Within HSE12s, Cu₂SrO₃ (space group Pmmn, no. 59) (under uniaxial strain of -1.5% in the [001] direction, other dimensions fixed) is found to have a calculated VBM–CBM gap of 0.00 eV.
ordered Ge₀.₂₅Si₀.₇₅O₂ (space group Cmmm, no. 65) was studied in DFT-LDA, where its calculated VBM–CBM gap equals 4.28 eV.
Within DD-r²SCANH+SOC, ordered Hg₀.₂₅Mg₀.₇₅Se (space group P4̄3m, no. 215) is found to have a calculated VBM–CBM gap of 2.73 eV.
Within r2SCAN meta-GGA, In₂S₃ (space group C2/m, no. 12) is found to have a calculated VBM–CBM gap of 1.33 eV. In the lab, In2S3 (I41/amd) shows a band gap of 2.12 eV (powder, optical characterisation).
Mo₃Nb₂Ti (space group P4/mmm, no. 123) was studied in OFR2, where its calculated VBM–CBM gap equals 0.00 eV.
ordered Mg₀.₅Cd₀.₅SnO₃ (space group Pm, no. 6) was studied in HSE06 hybrid DFT, where its calculated VBM–CBM gap equals 2.95 eV.
GePtS₂Se₂ (space group Imm2, no. 44) (keeping the SnPtS₂Se₂ lattice) was studied in HSE06 hybrid DFT, where its calculated VBM–CBM gap equals 1.11 eV.
Sc2O2IBr (space group C2/m) was studied in HSE06+D3(BJ), where its calculated VBM–CBM gap equals 3.19 eV.
VTa₃O₁₀ (space group P1, no. 1) was studied in HSE06 hybrid DFT, where its calculated VBM–CBM gap equals 3.62 eV.
IrTaZr₂ (space group P4₂/mmc, no. 131) (keeping the Ti₂TaIr lattice) was studied in r2SCAN meta-GGA, where its calculated VBM–CBM gap equals 0.00 eV.
Within r²SCAN0, In₂Zn₃O₆ (space group R3m, no. 160) (+1.5% (0001) biaxial strain) is found to have a calculated VBM–CBM gap of 3.28 eV. In experiments on unstrained In2Zn3O6 (lamellar, wurtzite-type ZnO slabs interspersed with InO3 lamella, R-3m), the band gap is 2.6 eV.
Within HSE06 hybrid DFT, Be₂Hg₃Se₅ (space group R3m, no. 160) is found to have a calculated VBM–CBM gap of 0.52 eV.
Within DD-PBE0+SOC, AuRb₄Br₃ (space group Cmmm, no. 65) is found to have a calculated VBM–CBM gap of 5.08 eV.
Within HSE06 hybrid DFT, ThTlInF6 (space group P-6) (+1.5% biaxial strain in the (0001) plane) is found to have a calculated VBM–CBM gap of 3.48 eV.
ordered FrNaTe₀.₇₅Se₀.₂₅ (space group I4mm, no. 107) (uniaxial strain ∥ [110]: +1%) was studied in r²SCAN+D3(BJ), where its calculated VBM–CBM gap equals 2.23 eV.
Within DFT (PBEsol), CuRh₂Mg₃ (space group Cmmm, no. 65) is found to have a calculated VBM–CBM gap of 0.00 eV.